PET-OMAD-S (machine-learned potential) gives MgAl2Se4 (magnesium aluminum selenide) (I-4) a formation energy per atom of -0.9 eV atom⁻¹.
AM05 predicts that LaSc3As4 (lanthanum scandium arsenide) (Cmmm) has a DOS near E_F (about ±0.4 eV) of 0.163 states/eV per atom.
PBEsol gives the V-Al-Ga compound V6AlGa (Pm-3) (1 + 1 superlattice) a theoretical density of 6.229 g/cm³, a mean NN distance of 2.437 Å, a lattice constant a of 4.751 Å, an average distance between Al and its 12 nearest neighbours of 2.653 Å and an average distance between Ga and its 12 nearest neighbours of 2.659 Å.
revTPSS gives TiAuGeSi (P4/nmm) a DOS near E_F (about ±0.4 eV) of 0.510 states/eV per atom.
Measurements on GaP (F-43m) find a volume of 20.24 Å³/atom (diffraction). PBEsol gives wurtzite gallium(III) phosphide (P63mc) an average volume per atom of 20 Å³ per atom.
HSE12s predicts that the Ca-Cu-Au-Sn compound CaCuAuSn2 (P2/m) (1 + 1 superlattice) has a DOS near E_F (about ±0.4 eV) of 0.319 states/eV per atom.
rev-vdW-DF2 gives Ga4TeSeS2 (P3m1) (3 + 3 superlattice) an average volume per atom of 25 Å³ per atom.
r²SCAN predicts that YPtGe2 (yttrium platinum germanide) (Cmcm) has an average volume per atom of 20 Å³ per atom.
PBEsol gives ScTiAu2 (Pmm2) (1 + 1 superlattice) a formation energy per atom of -0.6 eV atom⁻¹.
BEEF-vdW predicts that the Ag-Cu compound AgCu2 (Cmcm) has a DOS near E_F (about ±0.4 eV) of 0.279 states/eV per atom.
r²SCAN gives Ta2RhCu5 (Amm2) a theoretical density of 12.08 g/cm³, a mean NN distance of 2.552 Å, a lattice constant a of 4.287 Å, a lattice parameter b of 5.406 Å, a lattice constant c of 9.282 Å and an average distance between Ta and its 12 nearest neighbours of 2.685 Å.
HSE06 gives RbBrF (I4/mmm) a calculated band gap of 3.7 eV.
GFN1-xTB (tight binding) predicts that Nb4Se3S3 (Pm) (1 + 1 superlattice) has an average volume per atom of 17 Å³ per atom.
PET-OMAD-S (machine-learned potential) gives Mg2SiAl2 (P2/m) a K_0 of 61 GPa.
WC predicts that La2ZnCdSi2 (lanthanum zinc cadmium silicide) (Imm2) (1 + 1 superlattice) has a DOS near E_F (about ±0.4 eV) of 0.663 states/eV per atom.
LMBJ gives Ac2H2ClFI2 (R3m) (1 + 1 superlattice) a hole effective mass (harmonic mean over directions) of 1.786 mₑ.
r²SCAN predicts that Co2PtPdCuSi (Pmm2) (1 + 1 superlattice) has a DOS near E_F (about ±0.4 eV) of 0.526 states/eV per atom, a spin polarization ratio near the Fermi energy of -44.42 % and a maximum site-projected spin moment of 1.673 Bohr magnetons.
PBEsol gives the Ta-Fe compound Ta3Fe2 (I4/mmm) a formation energy per atom of 0.0 eV atom⁻¹.
PBEsol+D3(BJ) predicts that Ba4Mg3Cd (Im-3m) has a calculated band gap of 0.0 eV.
PBEsol gives Ti4Sn2CP (P-6m2) (2 + 2 superlattice) an average volume per atom of 16 Å³ per atom.
HSE06 gives Zr2CoNiGe2 (zirconium cobalt nickel germanide) (Pmc21) (1 + 1 superlattice) a calculated band gap of 0.0 eV.
LDA predicts that the Sr-In-Bi compound SrInBi2 (P4/mmm) (remark: doubtful: it includes the strain energy of another functional's geometry) has a formation energy per atom of -0.5 eV atom⁻¹.
vdW-DF2 gives the Fe-Co-Zn-Ga compound FeCo4ZnGa2 (P4/mmm) a magnetization M of 0.6 μ_B/atom.
HSE06+D3 predicts that a nanosheet of LaFI2 (two layers, turned 180°, I over F) has an E_vac − E_VBM of 7.2 eV.